{"compound": "Mo1 Nb1 O6 V2", "space_group": "#146", "method": "PBE", "remark": "doubtful", "maximum atom-resolved spin moment [μB]": 1.578}
{"compound": "Co1 P1 W1", "space_group": "#62", "system": "under biaxial strain of +1.5% in the (001) plane", "method": "PBE", "lattice parameter a [Å]": 5.876, "lattice parameter b [Å]": 3.810, "c [Å]": 6.665, "ρ_calc [g/cm^3]": 12.19, "nearest-neighbor distance averaged over all atoms [Å]": 2.259, "shortest bond length from W to its first coordination sphere [Å]": 2.373}
{"compound": "Co1 Fe2 Ni1", "space_group": "#123", "system": "ε_biax = +1% in the (001) plane, all other strains zero", "method": "PW91", "mean density of states in a window of roughly ±0.2 eV centred on E_F [states/eV per atom]": 1.051, "mean Fermi speed [10⁵ m/s]": 2.946, "DOS spin polarization near E_F [%]": -71.27, "maximum atom-resolved spin moment [μB]": 2.690}
{"compound": "Br1 Ge2 P1", "system": "freestanding sheet, uniaxial ε = -1.2% along the shortest lattice translation", "method": "PBE", "remark": "doubtful", "hole effective mass m_h* harmonically averaged over directions [m_e]": 0.463}
{"compound": "In2 S1 Se1", "space_group": "#187", "method": "PET-OMAD-S+D3(BJ) (machine-learned potential)", "volume [Å^3/atom]": 26.1}
{"compound": "Co1 Fe1 Ni1 Pd1", "space_group": "#47", "method": "LAK", "calculated E_gap [eV]": 0.00}
{"compound": "Rb8SnGeS8", "space_group": "F-43m", "method": "HSE06@PBE", "calculated E_g^dir [eV]": 3.161}
{"compound": "rock salt lead selenide", "method": "GW (G0W0@PBEsol)", "calculated E_gap [eV]": 0.72, "experiment": "band gap = 0.27 eV (powder, diffuse reflectance)"}
{"compound": "Cl3 Cu1 Na2", "space_group": "#164", "method": "PBEsol", "remark": "doubtful", "hole effective mass m_h* harmonically averaged over directions [m_e]": 2.786}
{"compound": "C4 Ge1 Si4 Sn1", "space_group": "#160", "method": "revPBE+D3(BJ)", "calculated E_gap [eV]": 0.00}
{"compound": "Mn1 Na2 O3", "space_group": "#12", "method": "r2SCAN", "remark": "not the ground state", "E_f [eV per atom]": -2.03}
{"compound": "Au1 Cu1 Sn2", "space_group": "#44", "system": "under biaxial strain of -1.5% in the (100) plane", "method": "PET-MAD-S 1.6 (machine-learned potential)", "strain energy E_s [meV atom⁻¹]": 3.701, "mean biaxial stress (tension positive) [GPa]": -1.895}
{"compound": "Co1 Ge3 Pt3 Si1", "space_group": "#6", "method": "PBEsol", "mean density of states in a window of roughly ±0.2 eV centred on E_F [states/eV per atom]": 0.313}
{"compound": "Al1 Ga3 O6", "space_group": "#8", "system": "under biaxial strain of +3% in the (001) plane", "method": "HSE06@PBE", "calculated E_gap [eV]": 3.71, "experiment": "Al0.5Ga1.5O3 (alloy, monoclinic beta, C2/m): band gap = 5.15 eV (film, XPS energy loss onset)"}
{"compound": "Ge3 Si1", "space_group": "#156", "method": "PET-MAD-S 1.6 (machine-learned potential)", "remark": "without LO-TO splitting", "maximum zone-center phonon frequency (no LO-TO splitting) [1/cm]": 398}
{"compound": "MgCu2 Laves phase", "system": "at 15 GPa", "method": "EAM (force field)", "lowest Γ-point phonon frequency excluding acoustic modes (imaginary reported as negative) [1/cm]": 105.3}
{"compound": "defect chalcopyrite cadmium indium telluride", "method": "PBEsol", "calculated E_g^dir [eV]": 0.805, "experiment": "smallest direct gap = 1.25 eV"}
{"compound": "Y2CoMnO6", "space_group": "P21/c", "method": "PBE+U", "volume [Å^3/atom]": 11.2}
{"compound": "Hf1 Si8 Ti1 V2", "space_group": "#8", "method": "r2SCAN", "volume [Å^3/atom]": 14.1}
{"compound": "Ru2NiAl3", "space_group": "Cmmm", "system": "+0.75% biaxial strain in the (001) plane", "method": "LDA", "calculated E_gap [eV]": 0.00}
{"compound": "C1 K1 O2", "space_group": "#12", "method": "HSE06@PBE", "calculated E_gap [eV]": 5.26}
{"compound": "C1 Nb2 Si1", "space_group": "#123", "system": "under biaxial strain of +1% in the (001) plane", "method": "PBEsol", "volume [Å^3/atom]": 14.1}
{"compound": "Hf2SiGe", "space_group": "Pmmm", "method": "r2SCAN", "remark": "doubtful", "mean Fermi speed [10⁵ m/s]": 5.356}
{"compound": "Al2 As3 In4 Sb3", "space_group": "#25", "method": "PBE", "remark": "doubtful: it includes the strain energy of another functional's geometry", "E_f [eV per atom]": -0.20}
{"compound": "N2 V1 Zr1", "space_group": "#123", "system": "+0.75% uniaxial strain parallel to [110]", "method": "CHGNet 0.3.0 (machine-learned potential)", "strain energy E_s [meV atom⁻¹]": 0.352, "applied uniaxial stress (σ > 0 for tension) [GPa]": 1.531}
{"compound": "Ta1 Ti1", "space_group": "#65", "method": "PBE", "E_f [eV per atom]": 0.06}
{"compound": "Sc2InY2N5", "space_group": "Immm", "method": "PBEsol", "hole effective mass m_h* harmonically averaged over directions [m_e]": 0.425}
{"compound": "Ga1 Sb1 Se1 Te2", "system": "freestanding sheet", "method": "PBE", "nearest-neighbor distance averaged over all atoms [Å]": 2.610, "out-of-plane distance between the outermost atoms [Å]": 8.710, "lattice parameter a [Å]": 4.238, "lattice parameter b [Å]": 6.894, "mean distance between the gallium site and the 6 closest atoms [Å]": 2.994}
{"compound": "C6 Si5 Sn1", "space_group": "#156", "system": "+1.6% uniaxial strain parallel to [0001]", "method": "r2SCAN", "calculated E_gap [eV]": 1.03}
{"compound": "Al2PAs", "space_group": "P3m1", "method": "PBEsol", "C33 [GPa]": 158.9, "C44 [GPa]": 33.21, "isotropic Poisson ratio (VRH)": 0.280, "empirically estimated Vickers hardness [GPa]": 6.177, "isotropic aggregate V_P [km/s]": 6.605, "v_t (polycrystal) [km/s]": 3.654}
{"compound": "Ge2 Si4 Ta3", "space_group": "#5", "system": "+2% uniaxial strain parallel to [100]", "method": "PBE", "calculated E_gap [eV]": 0.00}
{"compound": "indium monoselenide (InSe)", "system": "freestanding sheet", "method": "HSE06@PBE", "ionisation energy [eV]": 6.44}